Computed values

With r2SCAN, we obtain for BaHf(BO3)2 (space group #167) a volume of 13.0 Å³ per atom. In the lab, BaHf(BO3)2 (R3c) shows a volume of 13.00 Å³/atom (295 K, diffraction).
Calculations on BaAs2 (space group #15) with r2SCAN+rVV10 yield a volume of 31.1 Å³ per atom. Experimentally, BaAs2 (Pc) has a volume of 28.99 Å³/atom (diffraction).
Calculations on Ca2Zn2SiN4 (space group #12) with r2SCAN yield a volume of 12.6 Å³ per atom.
With r2SCAN, we obtain for PmPaO4 (space group I41/amd) a volume of 13.5 Å³ per atom.
Calculations on K2NaGdF6 (space group #225) with r2SCAN yield a volume of 17.1 Å³ per atom.
Calculations on Ag2UCl6 (space group P321) with r2SCAN+rVV10 yield a volume of 21.9 Å³ per atom.
Calculations on W6Ni8Be15 (space group #225) with r2SCAN yield a volume of 9.8 Å³ per atom.
Calculations on CoGa2F9 (space group #12) with r2SCAN+U yield a volume of 13.5 Å³ per atom.
Calculations on RbLuHfO4 (space group Pmc21) with HSEsol yield a volume of 14.0 Å³ per atom.
Calculations on PaPd2Sn (space group #225) with r2SCAN yield a volume of 20.0 Å³ per atom.
With r2SCAN, we obtain for PdAsS (space group #198) a volume of 17.9 Å³ per atom. Measurements on it find a volume of 17.56 Å³/atom (diffraction).
With r2SCAN+rVV10, we obtain for MgSiF6·2H2O (space group P-1) a volume of 9.0 Å³ per atom.
Calculations on TiS (space group P63/mmc) with PBE yield a volume of 14.9 Å³ per atom. When it is measured, the volume is 15.18 Å³/atom (diffraction).
Calculations on AgCaTeF (space group #129) with r2SCAN+rVV10 yield a volume of 20.4 Å³ per atom.
Calculations on Ac2SbI3 (space group Pc) with r2SCAN+D4 yield a volume of 43.6 Å³ per atom.
With r2SCAN, we obtain for InNbF6 (space group #148) a volume of 16.2 Å³ per atom.